DFT-PBEsol predicts that ordered LiMg0.5Zn0.5As (No. 115) has a lowest optical phonon frequency at Γ (imaginary shown as negative) of 100.7 cm⁻¹.
SevenNet-0 (machine-learned potential) gives MgPb2Se2Te (No. 71) a lowest optical phonon frequency at Γ (imaginary shown as negative) of 38.96 cm⁻¹.
DFT-r2SCAN predicts that ordered Cd0.2Zn0.8O (No. 160) ((0001) in-plane biaxial strain of +2%) has a lowest optical phonon frequency at Γ (imaginary shown as negative) of 39.21 cm⁻¹.
HISS predicts that Ge2HgNiY (No. 119) ((001) plane strained biaxially by +2.25%, remaining dimensions unchanged) has a lowest optical phonon frequency at Γ (imaginary shown as negative) of 24.41 cm⁻¹.
DFT-HSE06 predicts that LaInTe (P4/nmm) has a lowest optical phonon frequency at Γ (imaginary shown as negative) of 37.52 cm⁻¹.
PET-MAD-S 1.6 (machine-learned potential) gives YLa2Al2 (Cmmm) (remark: doubtful: it relaxed to a cell whose proportions differ from the given one's by over 8%) a lowest optical phonon frequency at Γ (imaginary shown as negative) of 71.62 cm⁻¹.
As measured, ZnSnP2 (I-42d) has a thermal conductivity of 4.2 W/(m K) (polycrystal, 300 K, flash thermal diffusivity). DFT-r2SCAN predicts that chalcopyrite zinc tin phosphide has a lowest optical phonon frequency at Γ (imaginary shown as negative) of 86.20 cm⁻¹, a directionally averaged lattice thermal conductivity κL at 300 K of 37.66 W/(m·K), a lattice contribution to the thermal conductivity normal to the c axis at 300 K of 37.09 W/(m·K), a c-axis lattice thermal conductivity at 300 K of 38.81 W/(m·K) and an isotopically pure lattice thermal conductivity κ_pure at 300 K, averaged over x, y and z of 43.22 W/(m·K).
PET-MAD-S 1.6 (machine-learned potential) gives V2SiMoC4 (P3m1) a lowest optical phonon frequency at Γ (imaginary shown as negative) of 82.55 cm⁻¹.
DFT-r2SCAN gives In2Al2PSb3 (R3m) a lowest optical phonon frequency at Γ (imaginary shown as negative) of 33.05 cm⁻¹.
CHGNet 0.3.0 (machine-learned potential) gives chalcopyrite silver indium sulfide (+1.5% shear, axes [100] and [001]) a lowest optical phonon frequency at Γ (imaginary shown as negative) of 15.53 cm⁻¹.
HSE03 gives L12 Fe3Ga ((001) plane strained biaxially by +2%, remaining dimensions unchanged) a lowest optical phonon frequency at Γ (imaginary shown as negative) of 174.6 cm⁻¹.
DFT (LDA) gives Co3Si (Pm-3m) a lowest optical phonon frequency at Γ (imaginary shown as negative) of 201.0 cm⁻¹.
HSE12 predicts that D0a Cu3Ti has a lowest optical phonon frequency at Γ (imaginary shown as negative) of 93.50 cm⁻¹.
DFT-HSE06 gives CFe2Si2Y2 (No. 12) (1.5 GPa) a lowest optical phonon frequency at Γ (imaginary shown as negative) of 159.4 cm⁻¹.
DFT-r2SCAN predicts that ordered In0.6Ga0.2Al0.2N (No. 160) ((10-10) in-plane biaxial strain of +3%) has a lowest optical phonon frequency at Γ (imaginary shown as negative) of 58.46 cm⁻¹.
r²SCAN+rVV10 predicts that ReSeTe (P3m1) has a lowest optical phonon frequency at Γ (imaginary shown as negative) of 97.02 cm⁻¹.
DFT-r2SCAN gives AsNbP2Ta2 (No. 38) (uniaxial strain ∥ [001]: -1%) a lowest optical phonon frequency at Γ (imaginary shown as negative) of 134.7 cm⁻¹.
PET-OMAD-S (machine-learned potential) predicts that W2B (ditungsten boride) (No. 140) (under uniaxial strain of +4.5% in the [100] direction, other dimensions fixed) has a lowest optical phonon frequency at Γ (imaginary shown as negative) of 26.63 cm⁻¹.
rVV10 predicts that Ga2PbBr6 (R3) (-4.5% biaxial strain in the (0001) plane) has a lowest optical phonon frequency at Γ (imaginary shown as negative) of 21.54 cm⁻¹.
As measured, unstrained Ga2S3 (β, monoclinic, Cc) has a size of the birefringence of 0.0239 (single crystal). As measured, unstrained Ga2S3 (γ, F-43m) has an electronic permittivity of 5.8 (298 K, infrared reflectivity). DFT-r2SCAN gives hexagonal gallium(III) sulfide ((0001) in-plane biaxial strain of +1%) a lowest optical phonon frequency at Γ (imaginary shown as negative) of 45.17 cm⁻¹, an average electronic part of the relative permittivity of 5.397, an orientationally averaged refractive index in the long-wavelength limit of 2.323 and a refractive index difference ne − no of 0.026.
PET-OMat-S (machine-learned potential) predicts that B2 RhAl (Pm-3m) (-2% biaxial strain in the (111) plane) has a lowest optical phonon frequency at Γ (imaginary shown as negative) of 254.6 cm⁻¹.
DFT-PBEsol gives Ge3Si7 (I-4m2) a lowest optical phonon frequency at Γ (imaginary shown as negative) of 73.92 cm⁻¹.
rVV10 gives WO2Cl2 (tungsten dichloride dioxide) (No. 63) a lowest optical phonon frequency at Γ (imaginary shown as negative) of 25.31 cm⁻¹.
DFT-PBEsol predicts that InAl3P4 (R3m) has a lowest optical phonon frequency at Γ (imaginary shown as negative) of 56.25 cm⁻¹, a directionally averaged lattice thermal conductivity κL at 300 K of 30.10 W/(m·K), a lattice contribution to the thermal conductivity normal to the c axis at 300 K of 38.56 W/(m·K) and an isotopically pure lattice thermal conductivity κ_pure at 300 K, averaged over x, y and z of 30.16 W/(m·K).